First-principles data

compound	symmetry	system	theory	remark	result	experiment
zinc-blende CdTe	F-43m	-	HSEsol	-	calculated energy band gap 1.51 eV	band gap 1.44 eV (β, 300 K)
C15 ZrFe2	Fd-3m	-	BLYP	-	G (polycrystalline average) 53.5 GPa; effective isotropic Young modulus Y 142 GPa; polycrystalline Poisson's ratio ν 0.329; stiffness matrix element C11 192 GPa; stiffness matrix element C12 112 GPa; stiffness matrix element C13 112 GPa	shear modulus 73.9 GPa (polycrystal, sound velocities), Young's modulus 186 GPa (polycrystal, sound velocities), Poisson's ratio 0.26 (polycrystal, derived from the sound-velocity E and G of Okada et al.)
1T-TiSe2	P-3m1	-	r2SCANh	-	a-axis length 3.567 Å; length of lattice vector c 6.323 Å	a = 3.54, c = 6.007 Å (hexagonal)
BiMn2O5	Pbam	-	r2SCAN	-	formation energy -1.87 eV per atom	-
monticellite (CaMgSiO4)	Pnma	-	optB86b-vdW	-	G (polycrystalline average) 56.3 GPa; effective isotropic Young modulus Y 144 GPa; polycrystalline Poisson's ratio ν 0.275; stiffness matrix element C11 149 GPa; stiffness matrix element C12 77.3 GPa; stiffness matrix element C13 59.9 GPa	shear modulus 55.2 GPa (monticellite (olivine), single crystal, 298 K, isotropic average)
BaGa4Se7	Pc	-	optB86b-vdW	-	a-axis length 7.680 Å; length of lattice vector b 6.554 Å; length of lattice vector c 14.747 Å; lattice parameter β 121.16 degrees	a = 7.625, b = 6.511, c = 14.702 Å (X-ray diffraction, on the paper's own axes)
Y3Ga5O12	Ia-3d	-	HSEsol	-	stiffness matrix element C33 304 GPa; stiffness matrix element C44 97.9 GPa; stiffness matrix element C66 97.9 GPa	C44 95.5 GPa (garnet)
BaNd2ZnO5	I4/mcm	-	BLYP	-	formation energy -2.84 eV per atom	-
bismuthinite (Bi2S3)	Pnma	-	r2SCANh	the highest polar mode's	long-wavelength transverse optical (TO) phonon frequency 313 cm-1	-
rutile GeO2	P4_2/mnm	-	PBEsol, at 300 K with vibrations, on the crystal relaxed again in that	-	atomic volume 9.5 Å³ per atom	volume 9.23 Å³/atom (diffraction)
Cd4As2I3	Pa-3	-	OFR2	-	atomic volume 30.4 Å³ per atom	volume 30.46 Å³/atom (diffraction)
cubic GaMo4S8	-	-	r2SCANh	-	magnetization M 0.08 Bohr magnetons per atom	-
inverse spinel Fe2TiO4	Imma	-	HSE06	-	m_spin(Fe) 3.44 μB	Fe2TiO4 (phase not stated): ordered moment 4.2 μB (for Fe, 4.2 K)
C15 NbCr2	Fd-3m	-	LAK	-	atomic volume 15.7 Å³ per atom	volume 14.13 Å³/atom (diffraction)
BaZnOS	Cmcm	-	optB88-vdW	-	formation energy -2.01 eV per atom	-
HoN	Fm-3m	on the r2SCAN structure	G₀W₀@r2SCAN	4f levels left out	calculated energy band gap 0.92 eV	HoN (Fm-3m): smallest direct gap 1.48 eV (film, optical spectroscopy)
Rb4Ge(P2S6)2	C2/c	-	rev-vdW-DF2	-	formation energy -0.71 eV per atom	-
Zn4Si2O7(OH)2·H2O	Imm2	-	r2SCAN+rVV10	-	atomic volume 11.4 Å³ per atom	volume 11.46 Å³/atom (70 K, diffraction)
KCu3S2	C2/m	-	HSE06	-	formation energy -0.61 eV per atom	-
pyrochlore KOs2O6	-	-	AM05	-	atomic volume 14.3 Å³ per atom	volume 14.25 Å³/atom (diffraction)
AuCl3	P2_1/c	-	PET-OMat (a learned potential that was trained on PBE), at its own relaxed structure and not DFT's	-	atomic volume 33.9 Å³ per atom	volume 26.81 Å³/atom (diffraction)
skutterudite CeOs4P12	-	-	vdW-DF-cx	-	a-axis length 8.074 Å	a = 8.063 Å (X-ray diffraction)
rhombohedral LaAlO3	R-3c	-	PET-MAD, Reuss's bound at 300 K, on a structure that the potential relaxed and DFT didn't	-	K_0 173 GPa	bulk modulus 177 GPa (rhombohedral perovskite, XRD)
Zn3In2S6	P3m1	-	r2SCAN	-	formation energy -0.81 eV per atom	-
La4InSbS9	P4_12_12	-	HSE06, corrected for spin-orbit coupling	-	formation energy -1.80 eV per atom	-
InTe-II	-	-	r2SCAN	the same as its TO mode, since it is a metal in this method	zone-center LO phonon frequency 81.9 cm-1	-
L12-ordered CoPt3	-	-	PBE0	-	G (polycrystalline average) 82.2 GPa; effective isotropic Young modulus Y 220 GPa; polycrystalline Poisson's ratio ν 0.337; stiffness matrix element C11 282 GPa; stiffness matrix element C12 196 GPa; stiffness matrix element C13 196 GPa	C11 297 GPa (L12 ordered (Cu3Au type), single crystal, 300 K, inelastic neutron scattering)
shandite Co3Sn2S2	-	-	r2SCAN0	-	magnetization M 0.43 Bohr magnetons per atom	net moment 0.129 μB/atom (roughly, at 2 K, by SQUID magnetometry, on a single crystal)
calcite-type GaBO3	R-3c	-	B3LYP	-	a-axis length 4.599 Å; length of lattice vector c 14.391 Å	a = 4.566, c = 14.176 Å (100 K, diffraction)
Sr(OH)2	Pnma	-	HSE06	-	length of lattice vector b 3.933 Å; length of lattice vector c 6.054 Å	-
pyrite-type RuO2	-	-	HSEsol	-	atomic volume 9.3 Å³ per atom	RuO2 (P42/mnm): volume 10.46 Å³/atom (diffraction)
siderite (FeCO3)	R-3c	-	optB86b-vdW	-	m_spin(Fe) 3.35 μB	ordered moment 5 μB (calcite type, for Fe, neutron diffraction)